## La6Tl3In (Pmm2)
HSE06 results
formation energy: -0.5 eV per atom

## RuIr<sub>5</sub> (#65), +1% biaxial strain parallel to (001)
r2SCAN results
density of states within about 0.2 eV of the Fermi level: 0.849 states/eV per atom
energy relative to the unstrained cell: 5.778 meV/atom
mean in-plane stress, positive in tension: 6.396 GPa

## LuTlSe<sub>2</sub> (#166)
PBE0@PBE results
calculated smallest direct gap: 3.054 eV

## magnesium tungstate (MgWO<sub>4</sub>) (#88)
LDA results
mean electronic relative permittivity: 4.523
long-wavelength refractive index (mean over directions): 2.127
birefringence (extraordinary less ordinary index): 0.035
measured: MgWO4 (P2/c): refractive index = 1.988 (at 633 nm, least principal value, prism coupler)

## BaMnO<sub>2</sub> (#63)
PBEsol results
bulk modulus: 82 GPa

## K<sub>2</sub>PdS<sub>3</sub> (#12)
r2SCAN results
remark: doubtful
electron effective mass: 2.31 electron masses

## Al<sub>6</sub>Si<sub>5</sub> (#167), -0.8% biaxial strain parallel to (0001)
DD-RSH-CAM results
calculated band gap: 0.7 eV

## Ta<sub>7</sub>Pt (#139), uniaxial strain ∥ [100]: -0.5%
r2SCAN results
density of states within about 0.2 eV of the Fermi level: 0.674 states/eV per atom
energy relative to the unstrained cell: 0.308 meV/atom
uniaxial stress, positive in tension: -1.086 GPa